Calculated properties

Crystal  Space group  Case  measured  Theory  Result
ScPd2Sb  P63/mmc  -  -  MN15-L  mean density of states in a window of roughly ±0.4 eV centred on E_F 0.522 states/eV per atom
diiron boride  I4/mcm  parallel spins  Fe2B (tetragonal CuAl2-type, I4/mcm): ordered moment = 1.9 μB (for Fe)  LDA  mean density of states in a window of roughly ±0.4 eV centred on E_F 1.023 states/eV per atom; spin polarisation of the electronic states near the Fermi level 7.32 %; largest single-site spin moment (m_max) 1.258 μ_B
Cu3AsSe4  Amm2  -  -  GGA-PBEsol  mean density of states in a window of roughly ±0.4 eV centred on E_F 0.534 states/eV per atom; energy relative to the I-42m ordering 46.34 meV per atom
HfIr6Sn  Cmmm  ordered variant in P4/mmm  -  GGA-PBEsol  mean density of states in a window of roughly ±0.4 eV centred on E_F 0.769 states/eV per atom
Sc6Ru3Pd2  Immm  -  -  TM  mean density of states in a window of roughly ±0.4 eV centred on E_F 0.518 states/eV per atom
FeBi2  I4/mcm  parallel spins  -  r²SCAN  mean density of states in a window of roughly ±0.4 eV centred on E_F 0.751 states/eV per atom; spin polarisation of the electronic states near the Fermi level -42.92 %; largest single-site spin moment (m_max) 2.899 μ_B
Ca2CrP3  P-1  (001)-plane biaxial strain: -3%, cell clamped out of plane  -  LDA  mean density of states in a window of roughly ±0.4 eV centred on E_F 0.441 states/eV per atom
Ba7As3N2  I4/mmm  -  -  r²SCAN  mean density of states in a window of roughly ±0.4 eV centred on E_F 0.548 states/eV per atom
MnFeGa  Pnma  -  -  LDA  mean density of states in a window of roughly ±0.4 eV centred on E_F 0.867 states/eV per atom; spin polarisation of the electronic states near the Fermi level -2.83 %; largest single-site spin moment (m_max) 2.659 μ_B
Ni3In2Bi  P63/mmc  -  -  LDA  mean density of states in a window of roughly ±0.4 eV centred on E_F 0.542 states/eV per atom
Pd3Fe7  C2/m  alternating spin-up and spin-down (010) planes  -  GGA-PBEsol  mean density of states in a window of roughly ±0.4 eV centred on E_F 1.608 states/eV per atom; largest single-site spin moment (m_max) 2.436 μ_B; E − E_FM (reference started ferromagnetic) 123.8 meV per Fe atom
Ge5Si5C2  Cm  +1.6% uniaxial deformation along [010]  -  GGA-PBEsol  mean density of states in a window of roughly ±0.4 eV centred on E_F 0.172 states/eV per atom; strain-induced change in total energy 1.379 meV per atom; σ_uniaxial (tensile > 0) 1.688 GPa